DFT results

HSE03 run on CdMg3Se4 in Pmm2 finished: onset of strong absorption (10 per μm) = 3.803 eV, reflectance at 589 nm = 15.65 %, refractive index at 589 nm = 2.309, extinction coefficient at 589 nm = 0.000, refractive index at 193 nm = 2.211, extinction coefficient at 193 nm = 1.832
r2SCAN run on NbO in Pm-3m finished: lattice constant a = 4.217 Å, density = 7.233 g/cm³, mean distance to the nearest neighbour = 2.109 Å, shortest distance from O to its first shell of neighbours = 2.109 Å, longest distance from O to its first shell of neighbours = 2.109 Å [measured: a = 4.21 Å (vacancy-ordered rocksalt (Nb3O3)), density = 7.3 g/cm³ (cubic, theoretical density)]
PBEsol+D3(BJ) run on GaAlPAs in P3m1, +3% biaxial strain in the (0001) plane, other dimensions held finished: calculated band gap = 0.82 eV
LDA run on YAlO2S in P4mm, -2.4% biaxial strain in the (001) plane finished: volume = 13.6 Å³/atom